Compound  Space group  Case  lab value  Method  Remark  Result
tetragonal NiZnP  P4/nmm  -  -  r²SCAN  -  shear modulus G 60 GPa; Young's modulus (Y) 158 GPa
HfAg  Cmcm  -  -  r²SCAN  -  shear modulus G 27.3 GPa; Young's modulus (Y) 76.1 GPa
tetragonal SrCu₂Ga₂  I4/mmm  -  -  r²SCAN  -  V/N 19.0 Å3/atom
orthorhombic Na₂Gd₂HfSi₃O₁₂  Ibca  -  -  r²SCAN  -  bulk modulus 126 GPa
hexagonal Pb₂Sc₅Ti₂N₆  P6₃/mmc  -  -  r²SCAN+rVV10  -  V/N 13.4 Å3/atom
tetragonal BaCuGeN  P4/nmm  -  -  GGA-PBEsol  -  shear modulus G 29 GPa; Young's modulus (Y) 78 GPa
tetragonal SmPt₂Ge₂  P4/nmm  (201) surface plane  -  r²SCAN  -  WF 3.99 eV
tetragonal BaIr₂As₂  I4/mmm  -  -  r²SCAN+rVV10  -  V/N 21.2 Å3/atom
orthorhombic CsPt₂Zn₃  Cmcm  -  -  r²SCAN  -  net magnetic moment μ 0.00 Bohr magnetons per atom
Rb2Si4O9  P31m  -  -  r²SCAN+rVV10  with most of the surface rearranged  weighted surface energy of the Wulff shape 0.34 J/m2; relative area of the most exposed facet family in the Wulff construction 86 %; flatness of the crystal's equilibrium form 1; formation energy E_f of 5 nm NPs -2.772 eV per atom
LaMgGa  P-62m  -  volume = 25.56 Å³/atom (diffraction)  r²SCAN  -  V/N 25.6 Å3/atom
orthorhombic LiCo₂Ni  Immm  -  -  r²SCAN  -  D_calc 6.64 g/cm3; signed distance to the hull of all other phases (positive above) 101 meV atom⁻¹; E_coh per atom 3.84 eV per atom; total DOS at the Fermi energy 0.71 per eV per atom